Calculated properties

| Crystal | Space group | System | lab value | Method | Remark | Result |
|---|---|---|---|---|---|---|
| monoclinic (P21/c) HfO2 with N on 6.25% of the anion sites and compensating vacancies on 3.12% of the O sites | - | stress-free, Hf32O58N4 cell | - | hybrid DFT (HSE06) | not checked against measurements | calculated energy band gap (counting any defect levels) 4.60 eV |
| the head-to-tail 90° domain wall on (011) in polar orthorhombic (Pca21) Hf0.75Zr0.25O2 | - | a twin that exchanges b and c, by the operation (-a,c,b), cations ordered with one Zr in each 12-atom cell | - | HSE06 on r²SCAN+rVV10 geometries | not checked against measurements | calculated energy band gap (of a single domain, on the supercell's k-mesh) 5.82 eV; calculated energy band gap (with the walls, on the supercell's k-mesh) 5.43 eV; VBM shift relative to a single domain 0.10 eV; conduction band offset relative to a single domain -0.28 eV; size of the potential step across the wall 0.39 eV |
| antipolar o-phase of Hf₀.₅Zr₀.₅O₂ with space group P 2_1/b 2_1/c 2_1/a (Pbca) | - | on a (001) polar-phase template at -3% epitaxial strain, in its own energetically favored orientation, one Hf₁₆Zr₁₆O₆₄ quasirandom configuration | - | HSE06 on r²SCAN+rVV10 geometries | not checked against measurements | calculated energy band gap 5.69 eV |
| zinc-blende-type Al₀.₇₅Sc₀.₂₅N alloyed with Hf, with cation-site fractions of 6.25% Hf and 2.08% compensating vacancies | - | fully relaxed Al₃₂Sc₁₂Hf₃N₄₈ supercell, one special quasi-random structure | - | HSE06 on r²SCAN+rVV10 geometries | this method missed its lab check | calculated energy band gap (counting any defect levels) 2.75 eV |
| 180° domain wall on (010) in polar orthorhombic (Pca21) ZrO₂ | - | Pbca-like wall (tetragonal pattern reversed, polar layers in register), +1% biaxial strain across the polar axis | - | HSE06 on r²SCAN+rVV10 geometries | not checked against measurements | calculated energy band gap (of a single domain, on the supercell's k-mesh) 5.53 eV; calculated energy band gap (with the walls, on the supercell's k-mesh) 5.42 eV; VBM shift relative to a single domain -0.01 eV; conduction band offset relative to a single domain -0.11 eV |
| t-phase HfO₂ (P42/nmc) with 50 cation % Zr filled layer by layer into adjacent cation planes stacked along [100] of the polar phase | - | σ = 0, Hf₁₆Zr₁₆O₆₄ supercell | - | hybrid DFT (HSE06) | - | calculated energy band gap (counting any defect levels) 5.90 eV |
| layered hexagonal (held flat) GaN with Lu on 16.7% of the cation sites | - | clamped to the wurtzite phase's (0001) plane at -2% biaxial strain, one quasi-random Ga40Lu8N48 cell | - | HSE06 on r²SCAN+rVV10 geometries | this method missed its lab check | calculated energy band gap (counting any defect levels) 2.97 eV |
| sphalerite-type Al₀.₈₃Sc₀.₁₇N with La occupying 8.33% of the cation sublattice | - | fully relaxed Al₃₆Sc₈La₄N₄₈ supercell, one special quasi-random structure | - | DFT (r2SCAN) | the same calculation in HSE06 missed its lab check | calculated energy band gap (counting any defect levels) 2.97 eV |
| tetragonal (P42/nmc) phase of ZrO₂ doped with Ba on 6.25% of cation sites, with 3.12% of the O sites vacant for charge compensation | - | fully relaxed Zr₃₀Ba₂O₆₂ supercell, one special quasi-random structure | - | hybrid DFT (HSE06) | not checked against measurements; the tetragonal cell is distorted, and is tetragonal only on average | calculated energy band gap (counting any defect levels) 5.37 eV |
| polar orthorhombic (Pca21) HfO2 with Gd on 12.5% of the cation sites and Nb on 12.5% of the cation sites | - | stress-free, one quasi-random Hf24Gd4Nb4O64 cell, uniform polarization reversal with oxygen crossing the cation planes, through Pbcm | - | HSE06 on r²SCAN+rVV10 geometries | 4f levels left out | calculated energy band gap (at the transition state) 4.52 eV |
| rutile TiO₂–GeO₂ with (110) superlattice ordering | - | 1 and 1 cation planes in turn, stress-free, space group Pmm2 | - | DFT (PBEsol) | not checked against measurements | calculated energy band gap 1.45 eV |
| cation-anion co-doped m-ZrO₂ (P21/c), Ta on 6.25% of cation sites, N on 3.12% of anion sites | - | fully relaxed Zr₃₀Ta₂O₆₂N₂ supercell, one special quasi-random structure | - | DFT (LDA) | not checked against measurements | calculated energy band gap (counting any defect levels) 3.24 eV |
| RuAl₂ | Fddd | - | band gap 0.3 eV (polycrystal, 95% dense, Arrhenius fit of resistivity above 500 K) | optB88-vdW//rev-vdW-DF2 | on a k-mesh that can miss the band edges | calculated energy band gap 0.09 eV |
| layered hexagonal (held flat) AlN with La on 8.33% of the cation sites | - | clamped to the wurtzite phase's (0001) plane at -1% biaxial strain, one quasi-random Al44La4N48 cell | - | HSE06 on r²SCAN+rVV10 geometries | this method missed its lab check | calculated energy band gap (counting any defect levels) 3.82 eV |
| layered hexagonal (held flat) AlN with Er on 25% of the cation sites | - | stress-free, one quasi-random Al36Er12N48 cell | - | HSE06 on r²SCAN+rVV10 geometries | this method missed its lab check; 4f levels left out | calculated energy band gap (counting any defect levels) 2.79 eV |
| Dy-doped polar orthorhombic ZrO₂ (Pca2₁) with Dy on 6.25% of cation sites and charge-compensating vacancies on 1.56% of O sites | - | fully relaxed Zr₃₀Dy₂O₆₃ supercell, one special quasi-random structure | - | hybrid DFT (HSE06) | not checked against measurements; 4f levels left out | calculated energy band gap (counting any defect levels) 4.90 eV |
| polar orthorhombic (Pca21) Hf₀.₅Zr₀.₅O₂ with Y on 12.5% of the cation sites and Nb on 12.5% of the cation sites | - | fully relaxed Hf₁₂Zr₁₂Y₄Nb₄O₆₄ supercell, one special quasi-random structure | - | hybrid DFT (HSE06) | not checked against measurements | calculated energy band gap (counting any defect levels) 4.69 eV |
| tetragonal (P42/nmc) phase of Hf₀.₅Zr₀.₅O₂ doped with Y on 6.25% of cation sites, with 1.56% of the O sites vacant for charge compensation | - | on a (001) polar-phase template at +2% epitaxial strain, in its own energetically favored orientation, one Hf₁₅Zr₁₅Y₂O₆₃ quasirandom configuration | - | HSE06 on r²SCAN+rVV10 geometries | not checked against measurements; the tetragonal cell is distorted, and is tetragonal only on average | calculated energy band gap (counting any defect levels) 5.65 eV |
| wurtzite Al0.67Sc0.33N with La on 8.33% of the cation sites | - | (0001) film at +2% biaxial strain, one quasi-random Al28Sc16La4N48 cell | - | HSE06 on r²SCAN+rVV10 geometries | this method missed its lab check | calculated energy band gap (counting any defect levels) 3.69 eV |
| Sc-doped polar orthorhombic Hf₀.₅Zr₀.₅O₂ (Pca2₁) with Sc on 6.25% of cation sites and charge-compensating vacancies on 1.56% of O sites | - | (001)-oriented film at -2% epitaxial strain, biaxial, one Hf₁₅Zr₁₅Sc₂O₆₃ special quasirandom structure, uniform switching in which polar layers become spacers and vice versa | - | HSE06 on r²SCAN+rVV10 geometries | - | calculated energy band gap (at the transition state) 5.41 eV |
| monoclinic (P21/c) ZrO2 with Tm on 12.5% of the cation sites and compensating vacancies on 3.12% of the O sites | - | stress-free, one quasi-random Zr28Tm4O62 cell | - | hybrid DFT (HSE06) | not checked against measurements; 4f levels left out | calculated energy band gap (counting any defect levels) 5.32 eV |
| antipolar Pbca phase of Hf₀.₅Zr₀.₅O₂ with Bi substituted on 18.8% of the cation sites and 4.69% of the O sites vacant for charge compensation | - | fully relaxed Hf₁₃Zr₁₃Bi₆O₆₁ supercell, one special quasi-random structure | - | HSE06 on r²SCAN+rVV10 geometries | not checked against measurements | calculated energy band gap (counting any defect levels) 3.31 eV |
| substoichiometric antipolar Pbca ZrO₂ missing 3.12% of its oxygen atoms, with the vacancies uncompensated | - | σ = 0, Zr₃₂O₆₂ supercell | - | DFT (LDA) | not checked against measurements | calculated energy band gap (counting any defect levels) 0.95 eV |
| P21/c-phase Hf₀.₅Zr₀.₅O₂ with 6.25% of cation sites Al, 6.25% of cation sites Y and 3.12% of O sites vacant to compensate charge | - | fully relaxed Hf₁₄Zr₁₄Al₂Y₂O₆₂ supercell, one special quasi-random structure | - | DFT (r2SCAN) | not checked against measurements | calculated energy band gap (counting any defect levels) 4.15 eV |
| wurtzite AlN with Ga on 8.33% of the cation sites | - | stress-free, one quasi-random Al44Ga4N48 cell | - | DFT (r2SCAN) | the same calculation in HSE06 missed its lab check | calculated energy band gap (counting any defect levels) 4.63 eV |
| antiparallel bilayer of MgCl2 on H-MoTe2 in AbA CbA stacking | - | registry given bottom first, anions in caps, strained to a shared lattice constant a | - | HSE06 on r²SCAN+rVV10 geometries | not checked against measurements | calculated energy band gap 1.44 eV |
| 5-layer stack of MoS2 in AbA BcB CaC BcB CaC stacking | - | anion positions in capital letters, lowest atomic plane first | - | DFT (LDA) | not checked against measurements | calculated energy band gap 0.80 eV |
| the 180° domain wall on (10-10) in wurtzite LiI | - | the zigzag inversion boundary IDB*, at -3% biaxial strain across the polar axis | - | r²SCAN+rVV10 | not checked against measurements; small changes of the gap are unreliable | calculated energy band gap (of a single domain, on the supercell's k-mesh) 5.00 eV; calculated energy band gap (with the walls, on the supercell's k-mesh) 4.99 eV; VBM shift relative to a single domain 0.02 eV; conduction band offset relative to a single domain 0.01 eV |
| tetragonal (P42/nmc) phase of HfO₂ doped with Ba on 3.12% of cation sites, with 1.56% of the O sites vacant for charge compensation | - | on a (001) polar-phase template at -2% epitaxial strain, in its own energetically favored orientation, one Hf₃₁BaO₆₃ quasirandom configuration | - | r²SCAN+rVV10 | not checked against measurements; the tetragonal cell is distorted, and is tetragonal only on average | calculated energy band gap (counting any defect levels) 4.64 eV |
| a bilayer of α-In2Se3-type Ga2Se3 (fourfold side down) on α-In2Se3-type Ga2Se3 (fourfold side up) in AcBbA BcCaB stacking | - | sites lettered from the bottom, anions in capitals | - | HSE06 on r²SCAN+rVV10 geometries | not checked against measurements | calculated energy band gap 1.66 eV |
| wurtzite AlN containing 33.3 at.% lutetium relative to total cations | - | (0001) film, in-plane biaxial strain +3%, a single quasi-random Al₃₂Lu₁₆N₄₈ configuration | - | DFT (LDA) | the same calculation in HSE06 missed its lab check | calculated energy band gap (counting any defect levels) 2.55 eV |
| HfO₂:Al,Ta (6.25 and 6.25 cat%, respectively) in the monoclinic P21/c phase | - | on a (001) polar-phase template at +2% epitaxial strain, in its own energetically favored orientation, one Hf₂₈Al₂Ta₂O₆₄ quasirandom configuration | - | DFT (r2SCAN) | not checked against measurements | calculated energy band gap (counting any defect levels) 4.18 eV |